First-principles data

* MgCd2Se3 (Imm2, orthorhombic): HSE06 calculated least direct gap 2.11 eV, calculated band gap with spin-orbit coupling 1.99 eV, density 4.80 g/cm³, energy above competing phases 3 meV/atom
* BaZn2O3 (Cmc21): r2SCAN calculated least direct gap 2.32 eV
* ordered Bi2Te1.5S1.5 (R3m, rhombohedral): HSE06 calculated least direct gap 0.73 eV; vs observed: Bi2Te1.5S1.5 (alloy, R-3m): band gap 0.2 eV (ARPES at 10-80 K)
* rock-salt SrS (Fm-3m): HSE06 calculated least direct gap 3.96 eV; vs observed: smallest direct gap 4.83 eV (NaCl structure, 2 K, at X)